Simulation summary

| Crystal | Space group | System | Functional | Calculated minimum direct energy gap [eV] | expt. |
|---|---|---|---|---|---|
| ordered In₀.₂₅Ga₀.₇₅N | Cm, no. 8 | (100) in-plane biaxial strain of -1.5% | GGA-PBEsol | 0.998 | In0.25Ga0.75N (alloy, wurtzite, P63mc): band gap = 2.71 eV (film, spectroscopic ellipsometry) |